Q: What does HSE06 give for SbCl4F (space group I-4)?
A: The calculated lowest direct bandgap is 2.84 eV.

Task: estimate the HSE06 result for CuCdAlTe3 (space group Cm).
Answer: calculated lowest direct bandgap 1.47 eV, ρ_calc 5.40 g/cm^3 and E_hull (compound itself excluded from the hull) 19 meV atom⁻¹

Q: What does HSE06 give for BaHgO2 (space group R-3m)?
A: The calculated lowest direct bandgap is 4.01 eV.

Experimentally, Ag2BiO3 (Pnn2) has an optical gap of 1.25 eV (roughly, at an unstated temperature, by spectroscopic ellipsometry, on a polycrystal).
Q: What does HSE06 give for Ag2BiO3 (space group Pnn2)?
A: The calculated lowest direct bandgap is 1.58 eV.

Q: What does HSE06 give for Sr3InRhO6 (space group R-3c)?
A: The calculated lowest direct bandgap is 3.49 eV.

Task: estimate the HSE06 result for Na3Ti2Si2O8(PO4) (space group Cc).
Answer: calculated lowest direct bandgap 4.79 eV, ρ_calc 3.04 g/cm^3 and E_hull (compound itself excluded from the hull) 24 meV atom⁻¹

Task: estimate the HSEsol result for Li2ZnF4 (space group Imma).
Answer: calculated lowest direct bandgap 7.46 eV, ρ_calc 3.63 g/cm^3 and E_hull (compound itself excluded from the hull) 9 meV atom⁻¹

Q: What does HSE06 give for Li2Cd2O3 (space group C2/m)?
A: The calculated lowest direct bandgap is 1.82 eV.

Q: What does HSE06 give for MgCd3Se4 (space group I-42m)?
A: The calculated lowest direct bandgap is 1.99 eV, the ρ_calc is 4.98 g/cm^3 and the E_hull (compound itself excluded from the hull) is 3 meV atom⁻¹.

As measured, Si3N4 (Fd-3m) has a band gap of 4.8 eV (cubic spinel, powder, soft X-ray absorption and emission spectroscopy) and a density of 3.93 g/cm³ (γ, structural data).
Q: What does HSE06 give for γ-Si3N4 (space group Fd-3m)?
A: The calculated lowest direct bandgap is 4.82 eV, the ρ_calc is 4.06 g/cm^3 and the E_hull (compound itself excluded from the hull) is 138 meV atom⁻¹.

Task: estimate the r²SCAN+U result for Ba3NiO4 (space group R-3).
Answer: calculated lowest direct bandgap 2.32 eV

Measurements on Y1.5In0.5O3 (alloy, Ia-3) find a band gap of 4.7 eV (film, UV-vis transmission).
Task: estimate the r²SCAN0 result for Y3InO6 (space group R-3).
Answer: calculated lowest direct bandgap 6.55 eV, ρ_calc 5.56 g/cm^3 and E_hull (compound itself excluded from the hull) 6 meV atom⁻¹

Task: estimate the HSE06 result for Ca3UO6 (space group R-3).
Answer: calculated lowest direct bandgap 4.16 eV and calculated electronic band gap Eg with SOC included 3.80 eV

Q: What does HSE06 give for La3BiO6 (space group I213)?
A: The calculated lowest direct bandgap is 3.88 eV.

Task: estimate the HSE06 result for Te2SeO7 (space group Pmn21).
Answer: calculated lowest direct bandgap 4.62 eV

Task: estimate the HSE06 result for Mg2Ga2SeS4 (space group P-3m1).
Answer: calculated lowest direct bandgap 1.22 eV

Task: estimate the HSE06 result for Al2SiTe (space group I-42d).
Answer: calculated lowest direct bandgap 1.59 eV and calculated electronic band gap Eg with SOC included 1.47 eV

Experimentally, Mo2TeSe3 (alloy, P63/mmc) has an optical gap of 1.42 eV (1 layer, photoluminescence peak).
Task: estimate the HSE06 result for Mo2TeSe3 (space group P3m1).
Answer: calculated lowest direct bandgap 1.35 eV

Experimentally, RuAs2 (Pnnm) has an optical gap of 0.8 eV (300 K, direct, approximate) and a density of 8.25 g/cm³ (anduoite (marcasite type)).
Task: estimate the HSE06 result for anduoite (ruthenium diarsenide).
Answer: calculated lowest direct bandgap 1.59 eV, calculated electronic band gap Eg with SOC included 0.98 eV, ρ_calc 8.41 g/cm^3 and E_hull (compound itself excluded from the hull) -156 meV atom⁻¹

Q: What does HSE06 give for Sr2Fe3O3Se2 (space group Pbam)?
A: The calculated lowest direct bandgap is 3.22 eV and the calculated electronic band gap Eg with SOC included is 3.22 eV.

Q: What does HSE06 give for Ca2Bi10O17 (space group P1)?
A: The calculated lowest direct bandgap is 3.51 eV.

Experiment gives In2Ge2O7 (C2/m) a band gap of 4.43 eV.
Task: estimate the HSE06 result for In2Ge2O7 (space group Fd-3m).
Answer: calculated lowest direct bandgap 3.12 eV and calculated electronic band gap Eg with SOC included 3.09 eV

Task: estimate the HSE06 result for Zn3SeS2 (space group Cc).
Answer: calculated lowest direct bandgap 3.05 eV

Q: What does HSE06 give for YScS3 (space group Pnma)?
A: The calculated lowest direct bandgap is 2.95 eV.

Q: What does HSEsol give for half-Heusler ZrPtSn?
A: The calculated lowest direct bandgap is 2.18 eV, the calculated electronic band gap Eg with SOC included is 1.21 eV, the ρ_calc is 10.70 g/cm^3 and the E_hull (compound itself excluded from the hull) is -264 meV atom⁻¹.

Task: estimate the r²SCAN result for Sr4Se3S (space group R-3m).
Answer: calculated lowest direct bandgap 3.23 eV

Q: What does HSE06 give for BaRuO4 (space group I41/a)?
A: The calculated lowest direct bandgap is 2.36 eV.

Q: What does HSE06 give for InAsSe (space group C2/m)?
A: The calculated lowest direct bandgap is 0.80 eV.

Q: What does HSE06 give for MgBe2Se3 (space group Cc)?
A: The calculated lowest direct bandgap is 3.86 eV.

Q: What does HSE06 give for Sc2GeTe4 (space group C2/m)?
A: The calculated lowest direct bandgap is 1.27 eV, the calculated electronic band gap Eg with SOC included is 0.64 eV, the ρ_calc is 5.34 g/cm^3 and the E_hull (compound itself excluded from the hull) is 45 meV atom⁻¹.

Task: estimate the HSE06+D3 result for Cu2GeTeSe2 (space group Cmc21).
Answer: calculated lowest direct bandgap 1.14 eV, ρ_calc 6.01 g/cm^3 and E_hull (compound itself excluded from the hull) 9 meV atom⁻¹

Task: estimate the r²SCAN result for LaYO2(O2) (space group Cm).
Answer: calculated lowest direct bandgap 4.36 eV